| Compound | Space group | Case | experiment | Functional | Remark | Result |
|---|---|---|---|---|---|---|
| Au7Pt | Fm-3m | - | - | r2SCAN | - | intrinsic resistivity at 300 K 3.7 micro-ohm cm |
| Co3N | P6322 | - | - | MACE-MPA-0 (machine-learned potential) | without LO-TO splitting | highest optical phonon frequency at Γ 430 cm⁻¹ |
| Ru4CoAl5 | P4/mmm | - | - | r²SCAN-L | - | DOS within ~0.2 eV of EF 0.714 states/eV per atom |
| orthorhombic Ti₄Ta₄SiGe₃ | Amm2, #38 | -1.2% equibiaxial strain in (100) | - | r2SCAN | without LO-TO splitting | highest optical phonon frequency at Γ 384 cm⁻¹ |
| tetragonal ordered HgS₀.₅Se₀.₅ | I4̄2d, #122 | - | - | AK13 | doubtful: the gap is so narrow that the bands may be inverted | average electron effective mass 0.03 m0 |
| tetragonal PdNi₂Ga | P4/mmm, #123 | - | - | revTPSS | - | total magnetic moment per atom 0.21 μB per atom |
| trigonal YScCu₂Ga₂ | P3̄m1, #164 | at 3 GPa | - | HSE06 | - | calculated bandgap energy 0.00 eV |
| tetragonal SrCu₂O₂ | I4₁/amd, #141 | -0.8% [110] uniaxial strain | - | PBEsol | - | volume per atom 14.2 A^3/atom |
| monoclinic BiAsSeTe₂ | P2/m, #10 | - | - | rVV10 | - | G_VRH 19.74 GPa; polycrystalline Young's modulus (Hill) 49.76 GPa; highest zone-center phonon frequency of the computed cell 175.2 cm⁻¹; ν_VRH 0.261 |
| trigonal In₂AlP₂As | P3m1, #156 | - | - | HSE06 | - | calculated bandgap energy 1.82 eV |
| trigonal Mg₂ZnP₂ | P3m1, #156 | - | - | WC | doubtful: it includes the strain energy of another functional's geometry | formation energy from the elements -0.54 eV per atom |
| monoclinic RbCs₃KF₅ | Cm, #8 | - | - | HSE06 | - | calculated bandgap energy 7.31 eV |
| tetragonal Cs₂AuI | P4/mmm, #123 | - | - | LDA | - | formation energy from the elements -1.10 eV per atom |
| tetragonal NaAgAl₂S₄ | I4̄, #82 | +1% equibiaxial strain in (001) | - | r2SCAN | - | volume per atom 22.0 A^3/atom |
| SrO2 | Cmcm | +2% biaxial strain in the (001) plane, other dimensions held | unstrained SrO2 (I4/mmm): highest zone-centre phonon = 865 cm⁻¹ (powder, Raman) | r²SCAN+D3(BJ) | without LO-TO splitting | highest optical phonon frequency at Γ 871 cm⁻¹ |
| orthorhombic MgSbAs | Pna2₁, #33 | - | - | optPBE-vdW | - | polycrystalline longitudinal sound velocity 3.799 km s⁻¹; shear sound speed (polycrystalline) 1.939 km s⁻¹; Debye temperature ΘD from the average sound velocity 203.7 K |